With vdW-DF3-opt2, we obtain for HfPt$_{4}$ScSi$_{2}$ (space group Amm2, No. 38) an average volume per atom of 15.9 Å^3/atom.

Calculations on yttrium phosphide (space group Fm-3m, No. 225) with PBEsol yield a crystallographic density D$_{x}$ of 4.524 g/cm^3, an average distance from each atom to its closest neighbor of 2.802 Å, a lattice parameter along the a axis of 5.604 Å and a mean bond length between the Y site and its 6 nearest neighbours of 2.802 Å. In the lab, YP (Fm-3m) shows a density of 4.32 g/cm³ (X-ray) and a = 5.661 Å (X-ray diffraction).

With r2SCAN, we obtain for Ag$_{2}$BeGeTe$_{4}$ (space group Ama2, No. 40) an average volume per atom of 29.0 Å^3/atom.

With HSE06, we obtain for GePtSiTi (space group P4mm, No. 99) a DOS near E$_{F}$ (about ±0.2 eV) of 0.598 states/eV per atom and a ⟨v$_{F}$⟩ of 4.672 10⁵ m/s.

Calculations on As$_{2}$FePdSr (space group F222, No. 22) with PBEsol yield an average volume per atom of 19.2 Å^3/atom.

With GW (G0W0@r2SCAN), we obtain for C$_{2}$N$_{4}$O$_{4}$S$_{3}$ (space group C2/c, No. 15) a calculated smallest valence-to-conduction band gap at the same k-point of 3.987 eV.

Calculations on Fe$_{4}$GeMn$_{2}$Si (space group P4/mmm, No. 123) with SevenNet-0 (machine-learned potential) yield a compression modulus of 212 GPa.

Calculations on Al$_{3}$CuP$_{2}$S$_{2}$ (space group P-4m2, No. 115) with PBEsol yield a C13 of 70.27 GPa, a C33 of 119.7 GPa, a C44 of 49.92 GPa, a Poisson's ratio from the Hill-averaged bulk and shear moduli of 0.307, an aggregate compressional wave velocity V$_{P}$ of 6.943 km s⁻¹ and a shear sound speed (polycrystalline) of 3.660 km s⁻¹.

Calculations on Al$_{6}$LaMn$_{2}$Y (space group Fm-3m, No. 225) with MACE-MPA-0 (machine-learned potential) yield an E$_{form}$ of -0.30 eV atom⁻¹.

Calculations on PtSn (space group Pm-3m, No. 221) with PBEsol yield an E$_{form}$ of -0.24 eV atom⁻¹. Experiment gives PtSn (P63/mmc) a formation enthalpy of -117 kJ/mol, or -0.607 eV per atom (give or take 0.022, at 298 K, by direct calorimetry).

Calculations on β-arsenic tritelluride (+2.25% biaxial strain in the (0001) plane) with PET-OMat-S+D3(BJ) (machine-learned potential) yield an average volume per atom of 27.5 Å^3/atom. Experiment gives unstrained As2Te3 (C2/m) a volume of 28.25 Å³/atom (diffraction).

With r2SCAN+rVV10, we obtain for CdHg$_{4}$S$_{2}$Se$_{3}$ (space group Imm2, No. 44) an average volume per atom of 27.5 Å^3/atom.

Calculations on CCrGaV (space group P-3m1, No. 164) with PBEsol yield a crystallographic density D$_{x}$ of 6.866 g/cm^3, an average distance from each atom to its closest neighbor of 2.132 Å, a lattice parameter along the a axis of 2.871 Å, a lattice parameter c of 12.52 Å and a mean bond length between the Cr site and its 3 nearest neighbours of 1.954 Å.

With r2SCAN+rVV10, we obtain for AsAu$_{5}$Ni (space group P4/mmm, No. 123) an E$_{form}$ of 0.19 eV atom⁻¹.

Calculations on AlGa$_{2}$In$_{3}$P$_{3}$Sb$_{3}$ (space group P31m, No. 157) with r2SCANh yield a calculated band gap E$_{g}$ of 0.76 eV.

Calculations on Hf$_{3}$S$_{4}$Se$_{4}$Zr (space group P-3m1, No. 164) (on the lattice of Hf3TiS4Se4) with r2SCAN+D3(BJ) yield a calculated smallest valence-to-conduction band gap at the same k-point of 1.247 eV.

With vdW-DF2, we obtain for MnFe3PtNi3 (space group Imm2) a DOS near E$_{F}$ (about ±0.2 eV) of 1.058 states/eV per atom, a spin polarisation near the Fermi level of -12.97 % and a maximum site-projected spin moment of 2.903 μ_B.

With HSE06, we obtain for Ba2Sr2Se3Te (space group I4/mmm) (at 8 GPa) a calculated band gap E$_{g}$ of 2.18 eV.

With HSE06, we obtain for Hf$_{4}$STe (space group P-6m2, No. 187) (P-6m2 order with 50% unlike pairs) (remark: doubtful: it includes the strain energy of another functional's geometry) an E$_{form}$ of -0.80 eV atom⁻¹.

With rev-vdW-DF2, we obtain for GePu$_{3}$ (space group P4mm, No. 99) (remark: doubtful: it includes the strain energy of another functional's geometry) an E$_{form}$ of -0.55 eV atom⁻¹.

Calculations on AlCo$_{4}$Ti$_{5}$ (space group P4/mmm, No. 123) (-1% biaxial strain in the (110) plane) with WC yield a maximum site-projected spin moment of 0.566 μ_B.

With PBEsol, we obtain for Fe$_{2}$Ni$_{3}$Pd$_{3}$ (space group Pmmm, No. 47) (-1% biaxial strain in the (001) plane) a DOS near E$_{F}$ (about ±0.2 eV) of 0.808 states/eV per atom, a spin polarisation near the Fermi level of -61.53 %, a maximum site-projected spin moment of 3.059 μ_B, a magnetocrystalline anisotropy energy (positive for an easy axis) of 0.029 meV atom⁻¹, an E$_{MCA}$/V (easy axis positive) of 0.373 MJ/m³ and an orbital magnetic moment of the most magnetic element of 0.063 μ_B.

With SevenNet-l3i5 (machine-learned potential), we obtain for Co$_{3}$Cu (space group Pmmn, No. 59) a G$_{Hill}$ of 68.66 GPa, a Young's modulus (Voigt–Reuss–Hill average) of 187.2 GPa, a Poisson's ratio from the Hill-averaged bulk and shear moduli of 0.363, an aggregate compressional wave velocity V$_{P}$ of 5.955 km s⁻¹, a shear sound speed (polycrystalline) of 2.762 km s⁻¹ and a Θ$_{D}$ (elastic) of 415.4 K.

Calculations on Ca$_{2}$Pt$_{2}$Zn (space group Immm, No. 71) with PBEsol yield an average volume per atom of 20.4 Å^3/atom.